Calculated properties

[PET-OMat-S (machine-learned potential)] La₂RuAlO₆ [P4/mmm]: C44 = 45.16 GPa
[DFT-r2SCAN] silver selenide [Cmcm], relaxed from Cmcm: V/N = 23 Å³ per atom; vs lab value: Ag2Se (P212121): volume 19.86 Å³/atom (290 K, diffraction)
[PBE+D3(BJ)] Mo₄S₂Se₃Te₃ [Pm], +0.75% uniaxial deformation along [100]: largest Se–ligand distance in the first coordination shell = 2.643 angstrom, strain averaged over the two transverse directions = -0.229 %
[PET-OMat-S (machine-learned potential)] In₃PSb₂ [Imm2] (remark: without LO-TO splitting): highest phonon wavenumber at q = 0 (without LO–TO splitting) = 285 cm⁻¹
[DFT (LDA)] alpha-GeTe [R3m], at 3 GPa (remark: without LO-TO splitting): highest phonon wavenumber at q = 0 (without LO–TO splitting) = 119 cm⁻¹; vs lab value: GeTe (R3m) at ambient pressure: highest zone-centre phonon 123 cm⁻¹ (Raman)
[DFT-PBEsol] VNiSi [F4̄3m] (remark: without LO-TO splitting): highest phonon wavenumber at q = 0 (without LO–TO splitting) = 337 cm⁻¹
[DFT-PBE] silica [C2], -2% (001) biaxial strain: elastic strain energy = 5.575 meV atom⁻¹, average in-plane normal stress (+ tensile, − compressive) = -2.319 GPa
[DFT (LDA)] thallium iodide, two-dimensional structure, in-plane strain: +3%, biaxial: E_vac − E_CBM = 2.9 eV
[PET-MAD-S 1.6 (machine-learned potential)] Hf₆C₅ [C2/m], +2.4% (001) biaxial strain, out-of-plane dimension fixed: elastic strain energy = 21.01 meV atom⁻¹, average in-plane normal stress (+ tensile, − compressive) = 9.800 GPa
[HSE06@PBE] germanium monoxide, two-dimensional structure: computed bandgap energy = 3.7 eV
[DFT (LDA)] In₃Ga₂P₅ [R3m], -4.5% (0001) biaxial strain: hole eff. mass (directional harmonic avg.) = 0.166 m_e, elastic strain energy = 49.45 meV atom⁻¹, average in-plane normal stress (+ tensile, − compressive) = -8.185 GPa
[DFT-PBE] Pt₂GeSi [Pmn2₁], -1% (010) biaxial strain (remark: doubtful: it includes the strain energy of another functional's geometry): elastic strain energy = 6.792 meV atom⁻¹